DFT results

monoclinic WHfO5 (C2/m), Cm ordering, 71% unlike pairs by SevenNet-0 (machine-learned potential) -> volume 14.6 Å3/atom
triclinic C8H16N2O8S2 (P-1), 6 GPa by r2SCAN+D3(BJ) (remark: doubtful: the cell isn't fully relaxed) -> volume 7.5 Å3/atom [observed: C8H16N2O8S2 (P-1) at ambient pressure: volume 9.32 Å³/atom (295 K, diffraction)]
monoclinic Al5NbTi6 (P2/m) by DFT (PBEsol) -> volume 16.0 Å3/atom
tetragonal PtCo4Fe5 (P4/mmm), +1.2% strain applied along the [001] axis by EAM (force field) (remark: doubtful: it relaxed to a cell whose proportions differ from the given one's by over 8%) -> volume 11.5 Å3/atom
hexagonal ZnMg2BN3 (P63/mmc), (0001) biaxial strain, ε = -1.5% by hybrid DFT (HSE06) -> volume 11.9 Å3/atom
Ti2InTe4 (P2/m) by hybrid DFT (HSE06) -> volume 30.8 Å3/atom
tetragonal NiCs2H4 (I4/mmm) by DFT (PBEsol) -> volume 22.0 Å3/atom
NaBaCdAs (P4/nmm) by DFT (r2SCAN) -> volume 30.3 Å3/atom
tetragonal Ni5TiAs (P4/mmm) by PET-OMat-S (machine-learned potential) -> volume 12.5 Å3/atom
L12 Co3V by TM -> volume 10.5 Å3/atom [observed: Co3V (P6/mmm): volume 11.21 Å³/atom (diffraction)]
rhombohedral GdOH (R-3m) by DFT (PBEsol) -> volume 12.9 Å3/atom
tetragonal S (sulfur) (I4/mmm) by DFT (LDA) -> volume 20.0 Å3/atom [observed: S (Fddd): volume 25.78 Å³/atom (diffraction)]
rhombohedral La3Y5Sb8 (R-3m) by MACE-MPA-0 (machine-learned potential) -> volume 31.9 Å3/atom
trigonal Ni3Ti2Si4 (P-3m1) by OFR2 -> volume 14.0 Å3/atom
C18H10Cl2O2S2 (P-1), at 3 GPa by r2SCAN+D4 -> volume 9.6 Å3/atom [observed: C18H10Cl2O2S2 (P-1) at ambient pressure: volume 11.20 Å³/atom (130 K, diffraction)]
rhombohedral Al10TiTa (R-3), (11-20) biaxial strain, ε = -0.5% by MACE-MPA-0 (machine-learned potential) -> volume 15.7 Å3/atom
Zr5TiGa2C2 (Amm2) by hybrid DFT (HSE06) -> volume 17.1 Å3/atom
trigonal Ga3InN2As2 (P3m1) by SCAN+rVV10 -> volume 17.7 Å3/atom
rhombohedral Pd4Au (R-3m) by hybrid DFT (HSE06) -> volume 15.4 Å3/atom
monoclinic Ag3Cu2Pd2 (Cm), (010) biaxial strain, ε = +1% by PET-OMAD-S (machine-learned potential) -> volume 14.6 Å3/atom
trigonal SbCl3 (antimony trichloride) (P-31m) by r2SCAN+rVV10 -> volume 29.3 Å3/atom
monoclinic Hg2Mn2MgTe5 (Cm) by DFT (r2SCAN) -> volume 33.7 Å3/atom
Ti3Co2Cu2 (I4/mmm), at 3 GPa by SevenNet-l3i5 (machine-learned potential) -> volume 13.1 Å3/atom
orthorhombic Co2Mn2TiZr (Imm2) by MACE-MPA-0 (machine-learned potential) -> volume 13.4 Å3/atom